Computed values

With LC-ωPBE, we obtain for YCrO₄F (C2/m) a calculated maximum gap around the Fermi energy of 9.378 eV and a calculated energy separation between the highest filled and lowest empty states of 9.378 eV.

With DFT-r2SCAN, we obtain for the (10-10) surface of Cu2Al (P-3m1) (3.6 Å film) an average nearest-neighbor distance of 2.400 Å, a vertical distance between the film's topmost and bottommost nuclei of 2.647 Å and a separation of the closest pair of atoms of 2.340 Å.

With HSEsol, we obtain for Cr₃Al₄ (I4/mmm) a net magnetic moment μ of 0.28 Bohr magnetons per atom.

With GW (G0W0 from r2SCAN), we obtain for a Se-on-O substitution in alpha-PbO2-type GeO₂ (site fraction 1/16) a calculated maximum gap around the Fermi energy of 2.259 eV and a calculated energy separation between the highest filled and lowest empty states of 2.259 eV. In the lab, undoped GeO2 (rutile, P42/mnm) shows a band gap of 4.6 eV (single crystal, spectroscopic ellipsometry).

Calculations on the (010) facet of Zr₃NbN₃ (Cmcm) (film 9.0 angstroms in thickness) with WC yield an electronic density of states near the Fermi level (within about 0.2 eV) of 0.557 states/eV per atom.

Calculations on LiAl₄InS₄Se₄ (P4̄2m) with DFT-HSE06 yield a calculated E_gap of 2.96 eV.

Calculations on Tl2RuCl2Br4 (C2/m) with DFT-r2SCAN yield a unit-cell edge length a of 11.98 Å, a b-axis length of 7.413 Å, a unit-cell edge length c of 7.553 Å, a density of 5.694 g cm⁻³, an average nearest-neighbor distance of 2.626 Å and a β (conventional cell) of 128.5 °.

Calculations on LiBeAs (P6₃mc) with r2SCAN+D4 (remark: doubtful: it includes the strain energy of another functional's geometry) yield a heat of formation of -0.57 eV/atom.

With HISS, we obtain for Ge substituting for N in Ba3ZnN2O (P4/mmm) (1 in 8) a calculated maximum gap around the Fermi energy of 0.997 eV, a calculated energy separation between the highest filled and lowest empty states of 0.000 eV, a net spin magnetisation per cell of 1 μB and a maximum local spin moment of 0.207 μB.

With DD-r2SCANH, we obtain for trirutile NiTa₂O₆ a calculated maximum gap around the Fermi energy of 4.534 eV, a calculated energy separation between the highest filled and lowest empty states of 4.534 eV and a maximum local spin moment of 1.759 μB. In the lab, NiTa2O6 (P42/mnm) shows an ordered moment of 1.93 μB (for Ni, at 2 K, by neutron diffraction, on a powder).

Calculations on the (0001) facet of Ag₄Cu (R3̄m) (film 11.4 angstroms in thickness) with DFT (LDA) (remark: doubtful: it includes the strain energy of another functional's geometry) yield a specific surface energy of 1.27 J/m2.

Calculations on the (010) surface of Te (P212121) (12.7 Å film) with DFT-HSE06 yield an ionisation energy of 4.84 eV. In experiments on Te (P3121), the ionisation energy is 4.9 eV (photoemission threshold).

Calculations on BaMgCdPAs (Cmc2₁) with PET-MAD-S 1.6 (machine-learned potential) yield an average volume per atom of 25.3 A^3/atom.

With DFT-r2SCAN, we obtain for the (010) facet of Ga₂AlBAs₄ (Cm) (film 5.7 angstroms in thickness) a calculated E_gap of 0.26 eV.

With r2SCAN+rVV10, we obtain for a Mn-on-Al substitution (13-fold site) in Fe₃Al₂Si₃ (P1̄) (site fraction 1/8) (remark: doubtful) a net spin magnetisation per cell of 4.001 μB and a maximum local spin moment of 3.364 μB.

Calculations on the (010) facet of CsKC₂ (Pnma) (film 8.8 angstroms in thickness) with DFT-HSE06 yield a specific surface energy of 0.26 J/m2.